DFT results

Task: estimate the DFT (PBE) result for a two-dimensional (2D) nanosheet of WTe₂ (+1.6% in-plane uniaxial strain perpendicular to the shortest lattice vector, other dimensions fixed).
Answer: computed minimum direct band gap 0.926 eV

Task: estimate the HSE06@PBE result for orthorhombic Na₃BiO₄ (space group Cmmm) (-1.6% (001) biaxial strain).
Answer: computed minimum direct band gap 2.501 eV
As measured, unstrained Na3BiO4 (monoclinic, P2/c) has a band gap of 2.61 eV (powder).

Task: estimate the DFT (PBEsol) result for Hf2TiO6 (space group Immm) (on the lattice of Hf2ZrO6).
Answer: computed minimum direct band gap 1.526 eV

Q: What does PW91 give for Ba2NF (space group P-3m1) (+1.5% biaxial strain in the (0001) plane)?
A: The computed minimum direct band gap is 1.628 eV.

Q: What does HSE06@PBE give for trigonal Al₃P₂As (space group P3m1) (uniaxial [0001] strain of -1%)?
A: The computed minimum direct band gap is 3.196 eV.

Q: What does WC give for tetragonal Sr₃HfTiO₇ (space group I4mm)?
A: The computed minimum direct band gap is 2.111 eV.

Task: estimate the HSE06@PBE result for CdSiAs2 (space group I-42d) (on the lattice of ZnSiAs2).
Answer: computed minimum direct band gap 1.854 eV
In the lab, unstrained CdSiAs2 (I-42d) shows a band gap of 1.6 eV.

Task: estimate the hybrid DFT (HSE06) result for monoclinic ordered Ge₀.₁₂₅Si₀.₈₇₅ (space group Pm).
Answer: computed minimum direct band gap 1.000 eV

Q: What does hybrid DFT (HSE06) give for hexagonal CO₂ (space group P6₂22)?
A: The computed minimum direct band gap is 8.392 eV.

Task: estimate the hybrid DFT (HSE06) result for tetragonal LuSiGeNbO₈ (space group I4̄m2).
Answer: computed minimum direct band gap 4.732 eV

Task: estimate the HSEsol result for tetragonal ordered Zr₀.₅Ti₀.₅O₂ (space group I4̄m2) (uniaxially strained by +3% along [001], zero transverse strain).
Answer: computed minimum direct band gap 3.825 eV
In experiments on unstrained Zr0.5Ti0.5O2 (alloy, Pbcn), the band gap is 3.65 eV (diffuse reflectance at room temperature).

Task: estimate the GW (G0W0@PBEsol) result for triclinic HfZrSi₂N₄O₂ (space group P1) (keeping the HfGeSi₂N₄O₂ lattice).
Answer: computed minimum direct band gap 4.797 eV